Calculated properties

- zinc blende AlN, at 4 GPa: DFT (LDA) mean atomic volume 10.1 Å3/atom; vs measured: AlN (P63mc) at ambient pressure: volume 10.43 Å³/atom (diffraction)
- ordered In0.25Al0.75P0.5Sb0.5 (#8), -2% biaxial strain in the (001) plane: DFT-HSE06 mean atomic volume 25.1 Å3/atom
- BaCN2 (#166), +0.5% biaxial strain in the (0001) plane: SCAN+rVV10 mean atomic volume 20.2 Å3/atom
- MgZnCdGe3As6 (#1): DFT-r2SCAN mean atomic volume 24.2 Å3/atom
- Zr3Ti6CN2 (#12), +1.6% biaxial strain in the (001) plane: TM mean atomic volume 15.6 Å3/atom
- Rb2LiBi (#63), +1% biaxial strain in the (001) plane: DFT-PBEsol mean atomic volume 40.6 Å3/atom
- Ba2Zn4Bi3P (#21), +1.5% biaxial strain in the (001) plane: PET-MAD-S 1.6 (machine-learned potential) (remark: doubtful: it relaxed to a cell whose proportions differ from the given one's by over 8%) mean atomic volume 26.5 Å3/atom
- TaAu (#129), -1.2% uniaxial strain along [100]: DFT-r2SCAN mean atomic volume 17.5 Å3/atom
- Mg5Pt3 (#65): PET-OMat-S (machine-learned potential) mean atomic volume 16.9 Å3/atom
- LaAuSb (#186): N12 (remark: doubtful: it relaxed to a cell whose proportions differ from the given one's by over 8%) mean atomic volume 25.4 Å3/atom; vs measured: LaAuSb (P63/mmc): volume 26.13 Å³/atom (295 K, diffraction)
- full-Heusler VNi2Sn: DFT (LDA) mean atomic volume 12.9 Å3/atom; vs measured: volume 13.74 Å³/atom (diffraction)
- Sc6Sb2PS3 (#12): DFT-r2SCAN mean atomic volume 20.4 Å3/atom
- SrBiS2Cl (C2/m): SevenNet-l3i5 (machine-learned potential) mean atomic volume 29.7 Å3/atom
- Ca2NiAuIn4 (Amm2): MACE-MPA-0 (machine-learned potential) mean atomic volume 23.2 Å3/atom
- LiCuIn2Te4 (I-42m): TM mean atomic volume 30.7 Å3/atom
- GaPSiS (P3m1): PET-OMat-S+D3(BJ) (machine-learned potential) mean atomic volume 20.4 Å3/atom
- D022 ZrAl3: r2SCAN+rVV10 mean atomic volume 17.4 Å3/atom
- Sc3GaSi2 (#71): DFT-HSE06 mean atomic volume 18.6 Å3/atom
- Si5GeSn4 (R3m), at 1 GPa: DFT-PBEsol mean atomic volume 25.4 Å3/atom
- A15 Cr3Si, -1.2% biaxial strain in the (110) plane: DFT (LDA) mean atomic volume 10.7 Å3/atom; vs measured: unstrained Cr3Si (Pm-3n): volume 11.81 Å³/atom (diffraction)
- Y2Ni2Ga (Immm): DFT (LDA) mean atomic volume 17.1 Å3/atom
- NiPSe3 (#12), +1.2% biaxial strain in the (001) plane: rVV10 (remark: not the ground state) mean atomic volume 22.4 Å3/atom
- ordered Hg0.125Zn0.875S0.875Se0.125 (#156): DFT-r2SCAN mean atomic volume 20.6 Å3/atom
- In2Ga4PAs5 (#25), -2.4% uniaxial strain along [001]: DFT-r2SCAN mean atomic volume 23.9 Å3/atom
- chalcopyrite AgInTe2, at 2 GPa: HISS mean atomic volume 32.3 Å3/atom; vs measured: AgInTe2 (I-42d) at ambient pressure: volume 33.02 Å³/atom (diffraction)
- BeHg3S4 (#121), -1% biaxial strain in the (001) plane: r2SCAN+D3(BJ)-ATM mean atomic volume 22.0 Å3/atom
- ordered HgS0.5Te0.5 (#31), at 1.5 GPa: Stillinger-Weber (force field) mean atomic volume 28.2 Å3/atom
- In5GaSe3S3 (#156), +2.25% biaxial strain in the (0001) plane: DFT (LDA) mean atomic volume 26.4 Å3/atom
- MgYLa2O (P4/mmm): SCAN mean atomic volume 25.3 Å3/atom
- Ba2ZnPb (#225): DFT-r2SCAN mean atomic volume 37.3 Å3/atom
- ordered SnS0.75Se0.25 (#12): DFT-r2SCAN mean atomic volume 25.1 Å3/atom
- KAlGeO4 (#82): DFT-HSE06 mean atomic volume 16.3 Å3/atom